Within PBE, B2 YIr is found to have an a-axis length of 3.431 angstrom. As measured, it has a = 3.4 Å.
cubic KNbO3 in Pm-3m was studied in r2SCAN0, where its a-axis length equals 3.966 angstrom. As measured, it has a = 4.02 Å (E2_1 (perovskite type)).
rhombohedral Bi2Se3 in R-3m was studied in PBEsol, where its a-axis length equals 4.132 angstrom and its lattice constant c equals 28.539 angstrom. As measured, it has a = 4.14, c = 28.701 Å (rhombohedral, 300 K, hexagonal setting, powder XRD).
tetragonal KO2 was studied in vdW-DF2, where its a-axis length equals 3.932 angstrom and its lattice constant c equals 6.772 angstrom. When KO2 (I4/mmm) is measured, a = 4.033, c = 6.699 Å (tetragonal CaC2 type, 298 K).
aragonite CaCO3 in Pnma was studied in HSEsol, where its a-axis length equals 5.649 angstrom, its b-axis length equals 4.917 angstrom and its lattice constant c equals 7.892 angstrom. In the lab, CaCO3 (Pnma) shows a = 5.74, b = 4.961, c = 7.967 Å (diffraction, on the paper's own axes).
Within vdW-DF-cx, β-RuP4 in P-1 is found to have an a-axis length of 4.716 angstrom, a b-axis length of 7.149 angstrom, a lattice constant c of 7.531 angstrom, a unit-cell parameter α of 111.12 °, a beta of 90.38 ° and an angle between the a and b axes of 100.47 °. In the lab, RuP4 (P-1) shows a = 4.713 Å (diffraction, on the paper's own axes).
Within HSEsol, trigonal Na2SO3 in P-3 is found to have an a-axis length of 5.421 angstrom and a lattice constant c of 6.047 angstrom. Measurements on Na2SO3 (P-3) find a = 5.451, c = 6.152 Å (hexagonal).
Within vdW-DF2, Ti2AlC MAX phase in P63/mmc is found to have an a-axis length of 3.118 angstrom and a lattice constant c of 13.810 angstrom. Experimentally, Ti2AlC (P63/mmc) has a = 3.04, c = 13.6 Å (MAX phase).
CrB-type ZrPt was studied in LAK, where its a-axis length equals 3.470 angstrom, its b-axis length equals 10.509 angstrom and its lattice constant c equals 4.343 angstrom.
monoclinic LaVI5O16 in P21/c was studied in LDA, where its a-axis length equals 7.235 angstrom, its b-axis length equals 17.660 angstrom, its lattice constant c equals 12.314 angstrom and its beta equals 124.31 °.
Within revPBE, orthorhombic BaMnF4 in Cmc21 is found to have an a-axis length of 4.300 angstrom, a b-axis length of 15.760 angstrom and a lattice constant c of 6.150 angstrom. When it is measured, a = 4.22 Å (on the paper's own axes).
Cu2MnAl Heusler alloy in Fm-3m was studied in RPBE, where its a-axis length equals 5.999 angstrom. In the lab, it shows a = 5.947 Å (L21 (Cu2AlMn type), high-temperature form).